Compound; Symmetry; System; Method; Remark; Computed band gap [eV]; expt.
Mn₂Zn₅; C2/c; (110) facet, slab thickness = 8.6 Å; GGA-PBEsol; not the ground state; 0.0; -
tungsten tetraboride (WB₄); Immm; -; HSE06 hybrid DFT; -; 0.0; -
Sb₂S₂Te; R3̄m; two-dimensional (2D) nanosheet, thickness of 2 layers; r2SCAN+D4; -; 1.1; -
MgCdSe₂; R3̄m; (112̄0) facet, slab thickness = 3.9 Å; r2SCAN meta-GGA; -; 1.7; -
Hf₃TiAs₄; P3m1; (112̄0) facet, slab thickness = 9.3 Å; SOGGA; -; 0.0; -
Sr₂IrGa₂; C2/m; (010) facet, slab thickness = 6.5 Å; HISS; -; 0.0; -
anatase-type zirconium oxide; -; (110) facet, slab thickness = 5.7 Å; r2SCAN meta-GGA; -; 4.4; bulk ZrO2 (P21/c): band gap 5.3 eV
Cd₅Se₂Te₃; Imm2; (100) facet, slab thickness = 9.0 Å; HSE06 hybrid DFT; -; 2.2; bulk CdSe0.4Te0.6 (alloy): band gap 1.32 eV (minimum of gap versus composition)
molybdenum(IV) telluride (MoTe₂); P6₃mc; two-dimensional (2D) nanosheet, thickness of 2 layers; rVV10; -; 1.0; MoTe2 (phase not stated): optical gap 1.1 eV (monolayer, approximate optical transition energy)
HgB₂SnO₆; R3̄; -; HSEsol; -; 3.6; -
Zr₄FeCu₃; P4/mmm; -; HSE06 hybrid DFT; -; 0.0; -
CaAlSi; I41md; (100) surface, 4.2 Å film; BEEF-vdW; doubtful: the gap is so narrow that the bands may be crossed or inverted; 0.1; bulk CaAlSi (P-6m2): band gap 0 eV (a metal, no gap)
IrPt₄Pd₃; I4/mmm; (100) facet, slab thickness = 7.8 Å; r2SCAN meta-GGA; -; 0.0; -
WNi₂; P6/mmm; (101̄0) facet, slab thickness = 14.0 Å; BEEF-vdW; -; 0.0; -
BaCaCo2O5; P4/mmm; -; r2SCAN meta-GGA; -; 0.0; -
Y₅ZrN₆; C2/m; (010) facet, slab thickness = 15.3 Å; GGA-PBEsol; -; 0.0; -